DFT results

At the r2SCAN level, RbCuMn₃S₄ (P2/m) shows a mean atomic volume of 25.0 Å3/atom.

At the G0W0 with the Bethe-Salpeter equation (from r²SCAN) level, Cs₂NaInH₆ (R3̄m) (remark: estimated for the indirect exciton, with the direct one at 3.45 eV) shows a theoretical G0W0+BSE optical gap of 3.27 eV.

According to PBE, PrFeB₄ (Cmmm) has a mean atomic volume of 10.3 Å3/atom.

At the r²SCAN+U level, AgCrO(SO₄) (C2/c) shows a ΔEf of -1.47 eV per atom.

At the r²SCAN+rVV10 level, Li₂Mo₂N₃S (P3m1) shows a theoretical energy band gap of 0.00 eV.

At the HSE06 level, LiNbN2 (Pnma) shows a theoretical energy band gap of 1.92 eV.

At the r²SCAN+rVV10 level, PtIBr (P-1) shows a ΔEf of -0.18 eV per atom.

According to r²SCAN+rVV10, Na₂TiSb₂O₈ (C2/m) has a theoretical smallest direct band-gap energy Eg,dir of 2.43 eV.

According to r2SCAN, L12 Mn3Ir (Pm-3m) (element: H) has an average binding energy of interstitial H of -0.26 eV per atom, a volumetric swelling on hydrogen uptake of 3.4 %, a decomposition energy after filling with hydrogen (negative if stable) of 51 meV/atom, an absolute value of the volume change per inserted hydrogen atom of 1.9 Å^3 and an avg. E_bind of H inserted into the host of -0.26 eV.

According to r2SCAN, MgHfF₆ (Fm3̄m) has a crystallographic density Dx of 4.18 g/cm^3, an energy relative to competing phases of -10 meV/atom and an atomization energy per atom of 5.66 eV per atom.

At the r²SCAN+U level, Co₂FeSb₃O₁₂ (I4₁md) shows a largest atomic magnetic moment of 3.98 Bohr magnetons, a magnetisation μ0M of 0.00 T and a min(E_non-FM) − EFM of -109 meV per magnetic atom.

As measured, Ba3(AsO4)2 (R-3m) has a volume of 15.63 Å³/atom (diffraction). According to r2SCAN, Ba3(AsO4)2 (R-3m) has a mean atomic volume of 15.8 Å3/atom.

Experimentally, AlP (F-43m) has a formation enthalpy of -39.8 kcal/mol (298 K). According to r²SCAN+rVV10, AlP (P-3m1) has a ΔEf of -0.50 eV per atom.

When Rb3Sb2Br9 (P-3m1) is measured, the optical gap is 2.48 eV (at an unstated temperature). At the PBE level, Rb₃Sb₂Br₉ (P3̄m1) shows a theoretical smallest direct band-gap energy Eg,dir of 1.94 eV.

According to PBE, Sc3Zr (Pm-3m) has a mean atomic volume of 23.9 Å3/atom.

According to GW (G₀W₀@r²SCAN), TlAuCl₂ (I4/mcm) (start: r²SCAN) has a theoretical energy band gap of 2.79 eV.

Experiment gives ScS (Fm-3m) a volume of 17.23 Å³/atom (diffraction). According to r2SCAN, rocksalt ScS (Fm3̄m) has a mean atomic volume of 17.7 Å3/atom.

At the r²SCAN+rVV10 level, LiMn2Zn2P3 (Imm2) shows a net magnetic moment μ of 0.00 Bohr magnetons per atom.

According to r2SCAN, Mg₂Zr₅O₁₂ (P1) has a mean atomic volume of 11.6 Å3/atom.

According to r²SCAN+U, FeGaO₃ (Pna2₁) has a mean atomic volume of 9.6 Å3/atom.

At the r²SCAN+rVV10 level, AcPdSb (F4̄3m) shows a net magnetic moment μ of 0.00 Bohr magnetons per atom.

In the lab, GdBO3 (C2/c) shows a saturation moment per atom of 1.32 μB (powder, 2 K, magnetisation saturated in 9 T). At the r²SCAN+rVV10 level, GdBO₃ (Pnma) (remark: the magnetic order is undecided) shows a net magnetic moment μ of 0.00 Bohr magnetons per atom.

According to r²SCANh, CuPS3 (C2221) has a mean atomic volume of 19.9 Å3/atom.

According to PBE, Hf₄TaAu₅ (P4/n) has a net magnetic moment μ of 0.00 Bohr magnetons per atom.

At the r2SCAN level, KVBr₃ (P2₁/c) shows a crystallographic density Dx of 3.68 g/cm^3, an energy relative to competing phases of -7 meV/atom and an atomization energy per atom of 3.48 eV per atom.

According to r2SCAN, KBaFeH₇ (P4̄2₁m) (spin polarization neglected) has a theoretical energy band gap of 2.08 eV.

According to r²SCAN, harmonic, NaLi₃Cl₄ (I4̄2m) has a r2SCAN-calculated lowest optical vibrational frequency at Γ (minus sign for imaginary modes) of 90 cm⁻¹, a largest vibrational wavenumber at the Brillouin-zone centre (r2SCAN, LO shift omitted) of 375 cm⁻¹, a lowest cell-doubling phonon frequency (r2SCAN, negative if imaginary) of 48 cm⁻¹, a wavenumber of the largest imaginary mode at the r²SCAN level (written as negative, 0 if absent) of 0 cm⁻¹, a maximum phonon wavenumber at the r2SCAN level of 415 cm⁻¹ and a ⟨ωph⟩ (r2SCAN) of 208 cm⁻¹.

At the r2SCAN level, LiSi₂N₃ (Cmc2₁) shows a modulus of rigidity (G) of 131.9 GPa and a Young's modulus of 314 GPa.

According to r²SCAN+rVV10, Mn₂NiGa (Pmma) has a net magnetic moment μ of 0.00 Bohr magnetons per atom.

At the r2SCAN level, ZnB₂S₄ (I4̄) shows a crystallographic density Dx of 3.25 g/cm^3, an energy relative to competing phases of 34 meV/atom and an atomization energy per atom of 4.27 eV per atom.

According to r²SCAN+rVV10, Rb₂PbCl₆ (Fm3̄m) has a crystallographic density Dx of 3.77 g/cm^3, an energy relative to competing phases of -46 meV/atom and an atomization energy per atom of 3.04 eV per atom.

According to PET-MAD, harmonic (on a structure that the potential relaxed and DFT didn't), NaCaSb (F4̄3m) has a lowest Γ-point optical phonon frequency from a machine-learned potential (negative if imaginary) of 157 cm⁻¹, a highest zone-centre mode wavenumber from an ML force field neglecting LO/TO splitting of 175 cm⁻¹, a lowest cell-doubling zone-boundary phonon frequency (MLIP, imaginary modes shown as negative) of 60 cm⁻¹, a wavenumber of the largest imaginary mode from a machine-learned force field (written as negative, 0 if absent) of 0 cm⁻¹, a MLIP maximum phonon frequency of 222 cm⁻¹ and a ⟨ωph⟩ (ML potential) of 136 cm⁻¹.